Formula  Space group  System  Theory  Remark  Result  experiment
HgO  P3221  Co substituting for Hg, 16.7% Co  SOGGA11-X  -  calculated widest band gap in the vicinity of the Fermi level 3.824 eV; calculated highest occupied to lowest unoccupied eigenvalue gap 3.824 eV; cell spin magnetic moment 3 Bohr magnetons; maximum local spin moment 2.730 Bohr magnetons  undoped HgO (Pnma): band gap = 2.2 eV
tetragonal Cd2SnSe4  I-42m, No. 121  Sb on the Se site (Sb_Se), on 1 of 20 sublattice sites  GW (G0W0 from r2SCAN)  -  calculated widest band gap in the vicinity of the Fermi level 1.143 eV; calculated highest occupied to lowest unoccupied eigenvalue gap 1.143 eV  -
tetragonal Ga2S2Te  I4_1md, No. 109  Na on the Ga site (Na_Ga), on 1 of 16 sublattice sites  DFT (LDA)  -  calculated widest band gap in the vicinity of the Fermi level 0.983 eV; calculated highest occupied to lowest unoccupied eigenvalue gap 0.983 eV  -
orthorhombic strontium stannate  Imma, No. 74  -  DFT-PBEsol  -  calculated widest band gap in the vicinity of the Fermi level 1.857 eV; calculated highest occupied to lowest unoccupied eigenvalue gap 1.857 eV  SrSnO3 (Pnma): band gap = 4.16 eV
rhombohedral LiSr3NbO6  R-3c, No. 167  Na on the Li site (Na_Li), on 1 of 4 sublattice sites  DFT-HSE06  -  calculated widest band gap in the vicinity of the Fermi level 4.900 eV; calculated highest occupied to lowest unoccupied eigenvalue gap 4.900 eV  -
stannite-type CZGS  -  -  GW (G0W0 from HSE06)  -  calculated widest band gap in the vicinity of the Fermi level 1.623 eV; calculated highest occupied to lowest unoccupied eigenvalue gap 1.623 eV  band gap = 2.25 eV (stannite, 300 K, direct)
hafnon (hafnium orthosilicate)  -  Pb on the Hf site (Pb_Hf), on 1 of 6 sublattice sites  DFT-HSE06  -  calculated widest band gap in the vicinity of the Fermi level 3.441 eV; calculated highest occupied to lowest unoccupied eigenvalue gap 3.441 eV  undoped HfSiO4 (amorphous): band gap = 6.0 eV
triclinic La2W2O9  P-1, No. 2  Eu on the La site (Eu_La) (site 1 of 2), on 1 of 4 sublattice sites  DFT-PBEsol  -  calculated widest band gap in the vicinity of the Fermi level 2.797 eV; calculated highest occupied to lowest unoccupied eigenvalue gap 0.000 eV  -
M-carbon (C)  C2/m, No. 12  neutral monovacancy (V_C) (site 3 of 4), 32 atoms per supercell  PBEsol0  doubtful  calculated widest band gap in the vicinity of the Fermi level 1.778 eV; calculated highest occupied to lowest unoccupied eigenvalue gap 1.778 eV  undoped C (diamond, Fd-3m): band gap = 5.4 eV (300 K)
MgZn7S4Se4  Cm  I substituting for S (site 2 of 4), 1 in 8  DFT-r2SCAN  doubtful: the cell may not be fully relaxed  calculated widest band gap in the vicinity of the Fermi level 2.163 eV  -
monoclinic ordered Hg0.25Zn0.75S  Pm, No. 6  -  HSEsol  -  calculated widest band gap in the vicinity of the Fermi level 2.178 eV; calculated highest occupied to lowest unoccupied eigenvalue gap 2.178 eV  -
orthorhombic MgZn3Si2O8  Imm2, No. 44  neutral O-site vacancy (V_O) (next to 1 Mg, 1 Si and 2 Zn), 28 atoms per supercell  DD-r2SCANH  -  calculated widest band gap in the vicinity of the Fermi level 3.553 eV; calculated highest occupied to lowest unoccupied eigenvalue gap 3.553 eV  -
Cs2NaVF6  R-3m  neutral Cs vacancy (site 1 of 2), 40-atom cell  DFT-PBEsol  -  calculated widest band gap in the vicinity of the Fermi level 3.929 eV; calculated highest occupied to lowest unoccupied eigenvalue gap 0.000 eV  -
GaAl5As2Sb4  P3m1  -  vdW-DF-C09  -  calculated widest band gap in the vicinity of the Fermi level 0.309 eV; calculated highest occupied to lowest unoccupied eigenvalue gap 0.309 eV  -
monoclinic ZrVO4F  C2/m, No. 12  -  r2SCAN0  -  calculated widest band gap in the vicinity of the Fermi level 5.324 eV; calculated highest occupied to lowest unoccupied eigenvalue gap 5.324 eV  -
orthorhombic ordered MgS0.25Se0.75  Pmn2_1, No. 31  -  DFT-HSE06  -  calculated widest band gap in the vicinity of the Fermi level 3.820 eV; calculated highest occupied to lowest unoccupied eigenvalue gap 3.820 eV  -
orthorhombic B3Si  Imma, No. 74  Pd on the B site (Pd_B) (site 2 of 4), on 1 of 24 sublattice sites  DFT-HSE06  -  calculated widest band gap in the vicinity of the Fermi level 0.479 eV; calculated highest occupied to lowest unoccupied eigenvalue gap 0.000 eV  undoped B3Si (Imma): band gap = 2.0 eV (diffuse reflectance)
reidite (zirconium orthosilicate)  I4_1/a, No. 88  Mg on the Zr site (Mg_Zr), on 1 of 8 sublattice sites  DSH  -  calculated widest band gap in the vicinity of the Fermi level 5.385 eV; calculated highest occupied to lowest unoccupied eigenvalue gap 0.224 eV; cell spin magnetic moment 2 Bohr magnetons; maximum local spin moment 0.321 Bohr magnetons  undoped ZrSiO4 (I41/amd): band gap = 7.1 eV (estimate from synchrotron-excited luminescence spectra)
trigonal RaAlO6I  P312, No. 149  -  DFT-HSE06  -  calculated widest band gap in the vicinity of the Fermi level 4.519 eV; calculated highest occupied to lowest unoccupied eigenvalue gap 4.519 eV  -
gallium(III) phosphide  -  W on the Ga site (W_Ga), on 1 of 16 sublattice sites  DFT-HSE06  doubtful  calculated widest band gap in the vicinity of the Fermi level 0.631 eV  undoped GaP (zincblende, F-43m): band gap = 2.25 eV (300 K)
orthorhombic strontium scandate  Cmcm, No. 63  Lu on the Sc site (Lu_Sc), on 1 of 12 sublattice sites  DFT-HSE06  -  calculated widest band gap in the vicinity of the Fermi level 4.496 eV; calculated highest occupied to lowest unoccupied eigenvalue gap 4.496 eV  -
tetragonal titanium(IV) sulfide  I4_1/amd, No. 141  Ru on the Ti site (Ru_Ti), on 1 of 8 sublattice sites  DFT-HSE06  doubtful: the moment doesn't fit the electron count, so bands are partly filled on this k-mesh  calculated widest band gap in the vicinity of the Fermi level 0.265 eV; calculated highest occupied to lowest unoccupied eigenvalue gap 0.000 eV; cell spin magnetic moment 1 Bohr magnetons; maximum local spin moment 0.840 Bohr magnetons  undoped TiS2 (C6 (CdI2 type), P-3m1): optical gap = 0.7 eV (298 K, near-stoichiometric, slightly Ti-rich)
rhombohedral Mg3Al2Se6  R3, No. 146  neutral Se-site vacancy (V_Se) (site 1 of 4), 33 atoms per supercell  DFT-r2SCAN  -  calculated widest band gap in the vicinity of the Fermi level 2.486 eV; calculated highest occupied to lowest unoccupied eigenvalue gap 2.486 eV  -
ilmenite-type zinc metagermanate  -  Zr on the Zn site (Zr_Zn), on 1 of 8 sublattice sites  DFT-PBEsol  -  calculated widest band gap in the vicinity of the Fermi level 1.731 eV; calculated highest occupied to lowest unoccupied eigenvalue gap 0.954 eV  -